Simulation summary

Compound	Space group	Case	Method	Remark	Result	experiment
2H-SnS₂	-	-	PBE	of the electrons alone, at long wavelengths	real part of the refractive index 2.42; birefringence magnitude 0.867	refractive index 2.72 (CdI2 type, single crystal, at 2100 nm, in the basal plane, 300 K, reflectivity), size of the birefringence 0.69 (CdI2 type, single crystal, at 690 nm)
cubic CdF₂	-	-	vdW-DF-cx	-	volume 13.1 Å3/atom	volume 13.03 Å³/atom (diffraction)
orthorhombic Cs₂HgCl₄	Pnma	-	vdW-DF-cx	-	E_form -1.58 eV/atom	-
tetragonal NaYTe₄O₁₀	P4₂/nbc	-	r²SCAN+D4	-	lattice parameter a 8.934 angstrom; cell length c 13.377 angstrom	a = 8.934, c = 13.485 Å (298 K, diffraction)
ZnCr2O4	Fd-3m	-	optB86b-vdW	-	E_form -2.02 eV/atom	formation enthalpy -1554 kJ/mol, or -2.3008 eV/atom (298 K)
orthorhombic SiSe₂	-	at the r2SCAN+rVV10 geometry	LC-ωPBE	-	theoretical smallest direct band-gap energy Eg,dir 7.90 eV	-
orthorhombic HgCdSBr	Cmmm	-	r²SCAN+rVV10	-	volume 26.8 Å3/atom	-
monoclinic PbCu₂O₂	C2/c	-	PBEsol	-	lattice parameter a 8.058 angstrom; b 8.190 angstrom; cell length c 6.041 angstrom; β 132.99 degrees	a = 8.223, b = 8.289, c = 6.015 Å (diffraction, on the paper's own axes)